Simulation summary

formula	symmetry	method	result	experiment
rhombohedral ReSi₂N₄	No. 160	r²SCAN	density 6.67 g/cm³; energy above competing phases 148 meV/atom	-
CaRuRh	Cmcm	r²SCAN	volume 18 Å³/atom	-
matlockite-type PbIF	-	PBE	volume 31 Å³/atom	volume = 26.33 Å³/atom (293 K, diffraction)
orthorhombic Ta₂VCo₂Si₃	No. 36	PBE	energy of formation -0.6 eV/atom	-
NH4H2PS2	Cmme	r2SCAN+D4	energy of formation -0.3 eV/atom	-
LiSiON	Pmn21	r²SCAN	energy of formation -2.0 eV/atom	-
trigonal Li₂AlCrS₄	No. 164	PBE	density 2.89 g/cm³; energy above competing phases 32 meV/atom; cohesive energy 4.00 eV/atom	-
monoclinic Li₃InCl₆	-	r2SCAN+rVV10	bulk modulus 25 GPa	-
MgAl2S4	Imma	HSE06	calculated band gap 2.6 eV	MgAl2S4 (Pnma): optical gap = 4.33 eV (at 13 K, by optical absorption, on a single crystal)
SrMnP2	P21/m	r²SCAN	largest atomic moment 3.70 μB; magnetisation 0.00 T; lead of parallel spins over the best other order -527.7 meV per magnetic atom	-
monoclinic RbTl₅S₃	No. 8	r2SCAN+rVV10	shear modulus 9 GPa; Young's modulus 22 GPa	-
Na3InCl6	P63/mcm	r2SCAN+rVV10	density 2.43 g/cm³; cohesive energy 3.25 eV/atom	-